According to PBE, BiSn intermetallic (Fm-3m, cubic) (remark: without LO-TO splitting) has an ω_max(Γ) of 74 cm^-1.
At the LDA level, GeSiN2 (R3m) (+2% biaxial strain in the (0001) plane, other dimensions held) shows a strain energy of 13.77 meV per atom and an average in-plane normal stress (+ tensile, − compressive) of 8.159 GPa.
At the MACE-MPA-0 (machine-learned potential) level, Ge (P4_32_12, tetragonal) (-0.75% uniaxial strain along [110]) shows a mean atomic volume of 22 A^3/atom. Experimentally, unstrained Ge (P43212) has a volume of 20.45 Å³/atom (diffraction).
At the PBE level, Na2CoGaO4 (P-3m1) (at 15 GPa) shows a relative volume change of -9.152 %.
At the LDA level, MnCo3 intermetallic (Pm-3m, cubic) (remark: doubtful: it includes the strain energy of another functional's geometry) shows a formation energy from the elements of 0.2 eV atom⁻¹.
At the PBE level, WMoSi4 (tungsten molybdenum silicide) (Cmmm, orthorhombic) shows a cell parameter a of 4.559 angstrom, a length of lattice vector b of 7.871 angstrom, a c of 4.559 angstrom, a mass density of 7.959 g/cm3 and a mean distance to the closest neighbouring atom of 2.608 angstrom.
At the PBEsol level, In3P2Sb (P3m1, trigonal) (-1% biaxial strain in the (0001) plane) shows a lattice strain Δd/d0 of the (0001) planes of 0.617 %.
At the PBEsol level, TaSiGe2 (P-4m2, tetragonal) shows a DOS near EF (about ±0.2 eV) of 0.769 states/eV per atom and an average electron speed at the Fermi level of 3.459 10⁵ m/s.
At the vdW-DF-cx level, LiCr3O8 (lithium chromium oxide) (Pnnm, orthorhombic) (+2% uniaxial strain along [001]) (remark: not the ground state) shows a magnetic moment per atom of 0.2 μB/atom.
According to HSE06, Zn5S4Te (I-4m2) has a calculated direct band gap of 2.305 eV.
According to PBEsol, LiLu4GaS8 (lithium lutetium gallium sulfide) (F-43m, cubic) has a formation energy from the elements of -1.7 eV atom⁻¹.
According to rSCAN, zinc blende AlP (remark: without LO-TO splitting) has an ω_max(Γ) of 440 cm^-1. Measurements on it find a zone-centre TO phonon of 439 cm⁻¹ (sphalerite, 298 K).